First-principles data

1. yttrium disilicide in R-3m: PBEsol resistivity from phonons at 300 K (in the basal plane) 12.27 μΩ cm, resistivity from phonons at 300 K (along c) 24.84 μΩ cm, electron-phonon coupling constant λ 0.241, electrons' mean free path at 300 K 11.26 nm; vs lab value: YSi2 (phase not stated): resistivity = 69 μΩ cm (298 K)
2. calcium selenate in I4_1/a, lattice fixed to that of CaMoO4: PBEsol mean distance to the nearest neighbour 1.804 Å, mean distance from the Se site to its 4 nearest neighbours 1.673 Å
3. 2H-SiC in P63mc, -2.25% biaxial strain in the (10-10) plane, other dimensions held: EDIP (force field) lowest optical phonon at the zone centre (negative if imaginary) 323.1 cm⁻¹
4. B2AlAs3 in I-4m2: PET-OMAD-S (machine-learned potential) volume 16 Å³/atom
5. B1 calcium monotelluride: PBEsol (remark: without LO-TO splitting) highest zone-center phonon frequency 162 cm-1
6. AlB2-type MgB2 in P6/mmm: PBE density of states within about 0.2 eV of the Fermi level 0.235 states/eV per atom, mean Fermi velocity 8.340 10⁵ m/s, Drude plasma energy (mean over directions) 7.027 eV, Drude plasma energy (in the basal plane) 7.141 eV, Drude plasma energy (along c) 6.795 eV, resistivity times mean free path, ρλ (mean over directions) 9.117 10⁻¹⁶ Ω m²; vs lab value: plasma energy = 6.3 eV (roughly, along c, from the spectral weight below 1.7 eV, at room temperature, by ellipsometry and reflectivity, on a single crystal), plasma energy = 6.3 eV (in the basal plane, 295 K, ellipsometry and reflectivity)
7. Rh2CaP2 in I4/mmm: PET-OMAD-S (machine-learned potential) elastic constant C44 81.12 GPa, Poisson's ratio (Hill average) 0.270, longitudinal speed of sound in a polycrystal 6.007 km/s, transverse speed of sound in a polycrystal 3.371 km/s, elastic Debye temperature 450.4 K
8. zinc-blende SiGe, ε_biax = -0.5% in the (001) plane: PBEsol bulk modulus 83 GPa
9. lanthanum scandium oxide in P-6m2, at a pressure of 6 GPa: B3LYP calculated smallest direct gap 3.778 eV; vs lab value: LaScO3 (Pnma) at ambient pressure: band gap = 6.0 eV (onset of optical conductivity)
10. zinc-blende boron monophosphide, at a pressure of 10 GPa: HSE06@PBE calculated smallest direct gap 4.422 eV; vs lab value: BP (F-43m): smallest direct gap = 4.25 eV (film, photo- and electroreflectance)
11. Al4Sr in I4/mmm, lattice fixed to that of SrGa4: r²SCAN+D3(BJ) density of states within about 0.2 eV of the Fermi level 0.238 states/eV per atom
12. C15 Mo2Hf: WC density of states within about 0.2 eV of the Fermi level 0.523 states/eV per atom